Calculations on NaNbO3 (R3m) with PET-OMAD-S (machine-learned potential) yield a volume of 12.4 Å³/atom. In the lab, NaNbO3 (Pbcm) shows a volume of 11.92 Å³/atom (diffraction).
With CHGNet 0.3.0 (machine-learned potential), we obtain for CN₃Nb₃Zr (Pm) (+1.2% biaxial strain parallel to (001)) a volume of 11.5 Å³/atom.
Calculations on Hf₂O₈SiTi (I-4m2) (uniaxial [110] strain of -1.2%) with optB88-vdW yield a volume of 11.4 Å³/atom.
Calculations on CoGe₄Ni₂Ti (Pm) (+3% biaxial strain parallel to (100)) with PBEsol yield a volume of 14.3 Å³/atom.
Calculations on Al₂O₆ScY (R32) (P = 4.5 GPa) with PET-MAD-S 1.6 (machine-learned potential) yield a volume of 9.6 Å³/atom.
Calculations on ordered Cd₀.₅Zn₀.₅S (P3m1) (+2.4% biaxial strain parallel to (10-10)) with Stillinger-Weber (force field) yield a volume of 22.8 Å³/atom.
With PBE, we obtain for CdHgSTe (R3m) (at 1 GPa) a volume of 30.8 Å³/atom.
With PBEsol, we obtain for monoclinic titanium monoxide a volume of 10.5 Å³/atom. Measurements on it find a volume of 10.80 Å³/atom (diffraction).
Calculations on Al₄As₅Ga₄Sb₃ (Pm) with MACE-MPA-0 (machine-learned potential) yield a volume of 25.7 Å³/atom.
Calculations on Zn8SSe4Te3 (P3m1) with PBE yield a volume of 25.3 Å³/atom.
With LDA, we obtain for ClMn₂P (P4mm) a volume of 16.5 Å³/atom.
Calculations on Hg₅SSe₂Te₂ (Imm2) with PBEsol yield a volume of 30.4 Å³/atom.
With PBEsol, we obtain for CeRu2Si2 (I4/mmm) (-1.5% biaxial strain in the (001) plane) a volume of 16.3 Å³/atom. As measured, unstrained CeRu2Si2 (I4/mmm) has a volume of 17.15 Å³/atom (diffraction).
Calculations on TaSi5C6 (P31m) with GFN1-xTB (tight binding) yield a volume of 11.8 Å³/atom.
Calculations on O₆Pb₂SnTi (P2₁/c) with PET-OMAD-S (machine-learned potential) yield a volume of 12.7 Å³/atom.
Calculations on As₂Ga₂InSb (P3m1) with LDA yield a volume of 26.0 Å³/atom.